Calculations on Ga2S2Te (space group I41md) with B3LYP yield a computed largest gap near E<sub>F</sub> of 3.416 eV and a computed HOMO-LUMO energy gap ΔE<sub>HL</sub> of 3.416 eV.
With DFT (LDA), we obtain for a neutral vacancy on the Se sublattice in a sheet of GaSe (32-atom simulation cell) a computed largest gap near E<sub>F</sub> of 1.462 eV and a computed HOMO-LUMO energy gap ΔE<sub>HL</sub> of 1.462 eV.
With PBE+D3, we obtain for In3GaSe4 (space group P3m1) a computed largest gap near E<sub>F</sub> of 0.318 eV and a computed HOMO-LUMO energy gap ΔE<sub>HL</sub> of 0.318 eV.
Calculations on WMoS4 (space group Pmma) with HSE06@PBE yield a computed largest gap near E<sub>F</sub> of 1.361 eV and a computed HOMO-LUMO energy gap ΔE<sub>HL</sub> of 1.361 eV. As measured, WMoS4 (alloy, P63/mmc) has a band gap of 1.4 eV (photoluminescence at ambient conditions).